Calculated properties

V substituting for Sn in HfSnS4 (P-3m1) (1 in 4) was studied in HSEsol (remark: doubtful: the step to a band edge, which was taken from another method's bands, may not hold here), where its calculated highest occupied to lowest unoccupied eigenvalue gap equals 0.000 eV. A neutral P-on-Al antisite defect (PAl) (site 8 of 8) in Al12P9Sb2As (Cm) (24-atom host supercell, chemical potentials taken from the elemental phases) was studied in WC (remark: doubtful: it includes the strain energy of another functional's geometry), where its E_form equals 2.86 eV. Within revPBE, In3P2Sb (11-20) (P3m1) (d_slab = 6.5 Å) (remark: doubtful: it includes the strain energy of another functional's geometry) is found to have a surface energy σ of 0.39 J m⁻². A (010)-oriented surface of ruthenium palladium germanide (RuPdGe2) (Pmn2_1) (d_slab = 17.4 Å) was studied in LAK (remark: doubtful: it includes the strain energy of another functional's geometry), where its surface energy σ equals 1.74 J m⁻². Ni substituting for Zn (NiZn) (site 2 of 2) in ordered Mg0.25Zn0.75O (P-4m2) (1-in-12 replacement) was studied in PBE, where its net magnetic moment of the simulation cell (spin only) equals 2.032 Bohr magnetons and its max. atomic spin moment m_s equals 1.544 Bohr magnetons. Within SCAN, In substituting for Au (InAu) in YAu4Ag intermetallic (F-43m) (1-in-16 replacement) is found to have an average DOS within approximately ±0.4 eV of the Fermi level of 0.426 states/eV per atom. Within PBE, a (11-20)-oriented surface of Ag2GaSn intermetallic (P-6m2) (d_slab = 9.7 Å) (remark: doubtful) is found to have an average DOS within approximately ±0.2 eV of the Fermi level of 0.362 states/eV per atom. Within PBEsol, ordered AlP0.2As0.8 (100) (I-4) (d_slab = 8.9 Å) is found to have a mean nearest-neighbour distance of 2.427 Å, a slab thickness between the outermost nuclei of 7.940 Å and a minimum interatomic distance of 2.377 Å. A (11-20)-oriented surface of calcium lead telluride (CaPbTe2) (R-3m) (d_slab = 4.5 Å) was studied in PBEsol, where its electron affinity (EA) equals 2.92 eV. Within LDA, a neutral Ga monovacancy (VGa) in wurtzite gallium phosphide (P6_3mc) (-1.5% biaxial (0001) strain, 36-atom supercell, P-rich conditions) (remark: doubtful: it includes the strain energy of another functional's geometry) is found to have an E_form of 3.55 eV. Within PBEsol, the (100) surface of GdCuAl3 (I4mm) (4.1 Å film) is found to have a total magnetic moment per atom of 1.44 μ_B/atom. As measured, FeI2 (P-3m1) has a formation enthalpy of -25 kcal/mol (298 K). Within rev-vdW-DF2, FeI2 (P-3m1) (remark: not the ground state) is found to have a formation energy per atom of -0.36 eV atom⁻¹. Within PBEsol, ordered W0.25Mo0.75 (110) (P4/mmm) (d_slab = 6.7 Å) is found to have a surface energy σ of 3.31 J m⁻². GaBNSb (11-20) (R3m) (d_slab = 7.0 Å) was studied in PBEsol, where its surface energy σ equals 0.50 J m⁻². The (010) surface of γ-TeO2 (P212121) (5.1 Å film) was studied in HSE03, where its ionisation energy equals 6.64 eV. Within rSCAN, Si4GeC3 (P3m1) (remark: doubtful: it includes the strain energy of another functional's geometry) is found to have a mixing enthalpy with respect to P63mc SiC and P63mc SiGe of 295.4 meV/atom. η-AuSn4 (001) (Ccce) (d_slab = 9.8 Å) was studied in PBEsol (remark: doubtful: it includes the strain energy of another functional's geometry), where its surface energy σ equals 0.69 J m⁻². GeHfSiO6 (P2) was studied in PBEsol, where its electron band mass equals 0.67 m₀. ScTiCN (11-20) (R3m) (d_slab = 7.8 Å) was studied in PBE, where its mean nearest-neighbour distance equals 2.086 Å, its slab thickness between the outermost nuclei equals 6.334 Å and its minimum interatomic distance equals 2.002 Å. The (110) surface of rutile MgF2 (P42/mnm) (13.1 Å film) was studied in PET-MAD-S 1.6 (machine-learned potential), where its surface energy σ equals 0.77 J m⁻². Within LDA, In substituting for Ba in cubic BaZrO3 (Pm-3m) (1 in 7) is found to have an energy of substitution of 5.67 eV. A (010)-oriented surface of cesium peroxide (CsO) (Immm) (d_slab = 12.7 Å) was studied in optB86b-vdW, where its calculated VBM–CBM gap equals 0.73 eV. Within r²SCAN+D3(BJ), a neutral Se monovacancy (VSe) (site 3 of 4) in ordered W0.25Mo0.75Se2 (P-6m2) (36-atom host supercell) is found to have an average displacement of first-nearest-neighbor atoms away from the defect site of -0.016 Å and a largest displacement magnitude among host-lattice atoms of 0.062 Å. Within PBE, Zn substituting for Ga (ZnGa) in CaGaGeH (P3m1) (1-in-9 replacement) is found to have an a-axis length of 4.161 Å, a cell parameter along the c axis of 4.814 Å, an average distance from the dopant site to its nearest neighbor of 1.746 Å and a ΔV/V (per-atom volumes) of -0.198 %. Measurements on bulk SnSe (orthorhombic layered Pmcn, Pnma) find a smallest direct gap of 1.05 eV (300 K, polarised white-light reflection/transmission). Within GLLB-SC, a sheet of α-SnSe (Pnma) (4 layers) is found to have a calculated smallest direct gap of 1.456 eV. A sheet of BiSbSeTe2 (R3m) (1 layer) was studied in HSE06@PBE, where its calculated VBM–CBM gap equals 1.13 eV. The (001) surface of HfGe2 (Cmcm) (5.6 Å film) was studied in vdW-DF (remark: doubtful: it includes the strain energy of another functional's geometry), where its surface energy σ equals 1.05 J m⁻². Au substituting for Sn (AuSn) (site 2 of 2) in Pb2Sn4Se3Te3 (P2/m) (1-in-8 replacement) was studied in PET-OMAD-S (machine-learned potential), where its energy of substitution equals 1.10 eV. The (100) surface of orthorhombic LaScO3 (Pnma) (8.6 Å film) was studied in SevenNet-l3i5 (machine-learned potential), where its surface energy σ equals 1.00 J m⁻². Within PBE+D3(BJ), the (001) surface of CdO (Fm-3m) (21.2 Å film) is found to have an average DOS within approximately ±0.2 eV of the Fermi level of 0.044 states/eV per atom. A (100)-oriented film of rubidium gallium fluoride (RbGaF4) (film thickness ~7 Å, plane indexed on the ordered lattice) was studied in PBE, where its electron affinity (EA) equals 2.99 eV. A (010)-oriented surface of palladium platinum germanide (Pd2Pt4Ge3) (Amm2) (d_slab = 11.5 Å) was studied in PBE, where its work function equals 4.79 eV.